In experiments on LaAu2Si2 (I4/mmm), the volume is 19.15 Å³/atom (diffraction). LaAu2Si2 (I4/mmm) was studied in DFT (PBEsol), where its volume per atom equals 19.1 Å^3/atom. Within PET-MAD-S 1.6 (machine-learned potential), orthorhombic RbCuZnSe$_{2}$ (Cmme, No. 67) is found to have a volume per atom of 25.9 Å^3/atom. Within DFT (PBEsol), tetragonal Sc$_{4}$Ga$_{2}$N (I4/mmm, No. 139) is found to have a volume per atom of 18.2 Å^3/atom. When unstrained CuInS2 (I-42d) is measured, the volume is 21.20 Å³/atom (diffraction). Within HISS, CuAu-ordered copper indium sulfide (-0.5% biaxial strain in the (001) plane) is found to have a volume per atom of 21.2 Å^3/atom. Within PET-OMAD-S (machine-learned potential), orthorhombic Ag$_{2}$ZnPbS$_{2}$Te$_{2}$ (Fmm2, No. 42) is found to have a volume per atom of 26.8 Å^3/atom. orthorhombic TaNb$_{2}$V$_{3}$Mn$_{6}$ (Cmmm, No. 65) was studied in DFT (PBEsol) (remark: doubtful: it relaxed to a cell whose proportions differ from the given one's by over 8%), where its volume per atom equals 12.7 Å^3/atom. Within DFT (PBEsol), tetragonal InRu$_{2}$Al$_{3}$ (P4/mmm, No. 123) is found to have a volume per atom of 15.1 Å^3/atom. Within r2SCAN+rVV10, 4H-tin disulfide (P6$_{3}$mc, No. 186) is found to have a volume per atom of 23.0 Å^3/atom. cubic ZrPd$_{2}$In (Fm$\bar{3}$m, No. 225) was studied in PET-OMat-S (machine-learned potential), where its volume per atom equals 18.2 Å^3/atom. monoclinic InHgBi$_{2}$As$_{2}$ (Pm, No. 6) was studied in DFT (PBEsol), where its volume per atom equals 26.3 Å^3/atom. Within r2SCAN+SOC, hexagonal LaRh$_{3}$Ga$_{2}$ (P6/mmm, No. 191) is found to have a volume per atom of 17.5 Å^3/atom. Within HISS, Pb4SnS4Se (R-3m) is found to have a volume per atom of 26.5 Å^3/atom. Within DFT (PBEsol), hexagonal Mn$_{3}$Pb (P6$_{3}$/mmc, No. 194) is found to have a volume per atom of 14.0 Å^3/atom. tetragonal YZnNiGe$_{2}$ (I$\bar{4}$m2, No. 119) was studied in SevenNet-0 (machine-learned potential), where its volume per atom equals 17.3 Å^3/atom. Within DFT (PBEsol), orthorhombic Cu$_{2}$SiSeTe$_{2}$ (Cmc2$_{1}$, No. 36) is found to have a volume per atom of 23.6 Å^3/atom. Within PET-OMAD-S (machine-learned potential), rhombohedral B$_{2}$PBi (R3m, No. 160) is found to have a volume per atom of 15.5 Å^3/atom. cubic Ca$_{6}$InGaO$_{2}$ (Fm$\bar{3}$m, No. 225) (at 4 GPa) was studied in PBEsol+D3(BJ), where its volume per atom equals 19.8 Å^3/atom. trigonal CaSn$_{2}$Se$_{3}$ (P$\bar{3}$m1, No. 164) was studied in r2SCAN meta-GGA, where its volume per atom equals 27.4 Å^3/atom. Within PBEsol+U, cubic ZnTiF$_{6}$ (zinc hexafluorotitanate) (Fm$\bar{3}$m, No. 225) is found to have a volume per atom of 14.6 Å^3/atom. Within MACE-MPA-0 (machine-learned potential), B4NP2As (Cm) is found to have a volume per atom of 10.8 Å^3/atom. rhombohedral InBiO$_{2}$ (R$\bar{3}$m, No. 166) was studied in MACE-MPA-0 (machine-learned potential), where its volume per atom equals 17.2 Å^3/atom. As measured, Ag2ZnSiO4 (Pc) has a volume of 12.98 Å³/atom (diffraction). tetragonal Ag$_{2}$ZnSiO$_{4}$ (I$\bar{4}$, No. 82) was studied in r2SCAN meta-GGA, where its volume per atom equals 12.9 Å^3/atom. Within HSE06 hybrid DFT, monoclinic Zn$_{2}$SnTe$_{2}$Se$_{2}$ (P2, No. 3) (at 2 GPa) is found to have a volume per atom of 27.8 Å^3/atom. Within mBEEF, monoclinic Cd$_{4}$Se$_{2}$STe (Pm, No. 6) is found to have a volume per atom of 29.9 Å^3/atom.